First-principles data

With PBEsol, we obtain for NbZrSb (#139) (ε$_{biax}$ = +2% in the (100) plane) a mean atomic volume of 20.8 Å³/atom.
Calculations on CdIn2S2Se2 (C2) with BLYP+D3(BJ) yield a mean atomic volume of 27.1 Å³/atom.
With PET-OMat-S (machine-learned potential), we obtain for MoZr$_{2}$TaP$_{4}$ (#25) a mean atomic volume of 16.9 Å³/atom.
Calculations on AgYBaS$_{2}$Se (#63) with PET-MAD-S 1.6 (machine-learned potential) yield a mean atomic volume of 25.7 Å³/atom.
Calculations on t-HfO$_{2}$ (ε$_{biax}$ = +1.5% in the (110) plane) with PET-OMAD-S (machine-learned potential) yield a mean atomic volume of 11.1 Å³/atom. When unstrained HfO2 (P21/c) is measured, the volume is 11.53 Å³/atom (diffraction).
With HSE06, we obtain for MoBaAsO$_{6}$ (#149) a mean atomic volume of 14.4 Å³/atom.
Calculations on GeSbSe$_{3}$ (#148) (uniaxially strained by +1% along [1$\bar{1}$00]) with r2SCAN+D3(BJ) yield a mean atomic volume of 26.9 Å³/atom.
Calculations on InKO$_{2}$ (#194) (ε$_{biax}$ = +1% in the (11$\bar{2}$0) plane) with PBEsol yield a mean atomic volume of 14.6 Å³/atom.